Compound & Space group & Theory & Result & experiment \\
\hline
triclinic Ca$_4$CoHf$_5$Ti$_5$SbO$_{28}$ & P1, no. 1 & HSE06 hybrid DFT & calculated minimum vertical gap between the valence and conduction bands 4.35 eV; bandgap calculated with spin–orbit coupling (SOC) 4.31 eV & - \\
trigonal AgScS$_2$ & P$\bar{3}$m1, no. 164 & HSE06 hybrid DFT & calculated minimum vertical gap between the valence and conduction bands 2.27 eV; bandgap calculated with spin–orbit coupling (SOC) 1.84 eV & - \\
orthorhombic HgZn$_2$AsI$_3$ & Pmm2, no. 25 & HSE06 hybrid DFT & calculated minimum vertical gap between the valence and conduction bands 1.83 eV & - \\
orthorhombic PbCuGe2O6 & Pbca, no. 61 & r2SCAN+U & calculated minimum vertical gap between the valence and conduction bands 2.10 eV & - \\
tetragonal Ga$_8$Sn$_3$Te$_{17}$ & P4, no. 75 & HSE06 hybrid DFT & calculated minimum vertical gap between the valence and conduction bands 1.30 eV; bandgap calculated with spin–orbit coupling (SOC) 1.05 eV & - \\
K3CuSn2Si2 & Pmmn & HSE06 hybrid DFT & calculated minimum vertical gap between the valence and conduction bands 1.25 eV; density 3.10 g/cm³; energy above the convex hull of competing phases 52 meV/atom & - \\
triclinic Ca$_4$CoHf$_5$Ti$_5$TaO$_{28}$ & P1, no. 1 & HSE06 hybrid DFT & calculated minimum vertical gap between the valence and conduction bands 3.64 eV; bandgap calculated with spin–orbit coupling (SOC) 3.62 eV & - \\
weberite-type La$_3$TaO$_7$ & - & HSE06 hybrid DFT & calculated minimum vertical gap between the valence and conduction bands 5.13 eV & band gap = 4.6 eV (orthorhombic weberite) \\
monoclinic Cu$_2$Hg$_3$Ga$_2$S$_2$Cl$_6$ & C2/c, no. 15 & HSEsol & calculated minimum vertical gap between the valence and conduction bands 2.53 eV; bandgap calculated with spin–orbit coupling (SOC) 2.58 eV; density 4.61 g/cm³; energy above the convex hull of competing phases 34 meV/atom & - \\
cubic Cs$_6$CdPb$_8$ & Pa$\bar{3}$, no. 205 & HSE06 hybrid DFT & calculated minimum vertical gap between the valence and conduction bands 1.46 eV; bandgap calculated with spin–orbit coupling (SOC) 1.24 eV & - \\
Cd4Te3S & Pmm2 & HSE06 hybrid DFT & calculated minimum vertical gap between the valence and conduction bands 1.35 eV & - \\
trigonal ScAl$_3$N$_4$ & P3m1, no. 156 & HSE06 hybrid DFT & calculated minimum vertical gap between the valence and conduction bands 4.58 eV & - \\
triclinic KAsP$_2$O$_7$ & P$\bar{1}$, no. 2 & HSE06 hybrid DFT & calculated minimum vertical gap between the valence and conduction bands 6.48 eV; bandgap calculated with spin–orbit coupling (SOC) 6.47 eV & - \\
HgGa2GeP4 & Pmn21 & HSE06 hybrid DFT & calculated minimum vertical gap between the valence and conduction bands 1.81 eV; bandgap calculated with spin–orbit coupling (SOC) 1.77 eV; density 5.23 g/cm³; energy above the convex hull of competing phases 11 meV/atom & - \\
monoclinic Sc$_3$MoN$_4$ & P2/c, no. 13 & HSE06 hybrid DFT & calculated minimum vertical gap between the valence and conduction bands 1.46 eV & - \\
ZrTiO4 & P21 & HSE06 hybrid DFT & calculated minimum vertical gap between the valence and conduction bands 4.18 eV & ZrTiO4 (alloy, Pbcn): band gap = 3.65 eV (diffuse reflectance at room temperature) \\
orthorhombic MgAlAsSe & Pmn2$_1$, no. 31 & r2SCAN+rVV10 & calculated minimum vertical gap between the valence and conduction bands 2.38 eV & - \\
monoclinic K$_2$GaAlSe$_4$ & C2/c, no. 15 & HSE06 hybrid DFT & calculated minimum vertical gap between the valence and conduction bands 3.10 eV & - \\
CaPd3O6 & Cmmm & HSE06 hybrid DFT & calculated minimum vertical gap between the valence and conduction bands 1.24 eV & - \\
γ-GaSe & R3m & HSE06 hybrid DFT & calculated minimum vertical gap between the valence and conduction bands 1.84 eV & band gap = 2.0 eV \\
Sc4Ga2O9 & Cmc21 & HSE06 hybrid DFT & calculated minimum vertical gap between the valence and conduction bands 5.38 eV; density 4.56 g/cm³; energy above the convex hull of competing phases 41 meV/atom & - \\
Hg3MoO4 & P2/c & HSE06 hybrid DFT & calculated minimum vertical gap between the valence and conduction bands 1.94 eV; bandgap calculated with spin–orbit coupling (SOC) 1.57 eV & - \\
monoclinic CuAuSiSe$_3$ & Cc, no. 9 & HSE06 hybrid DFT & calculated minimum vertical gap between the valence and conduction bands 2.36 eV & - \\
rhombohedral LaBi$_2$Te$_4$I & R3m, no. 160 & HSE06 hybrid DFT & calculated minimum vertical gap between the valence and conduction bands 1.37 eV & - \\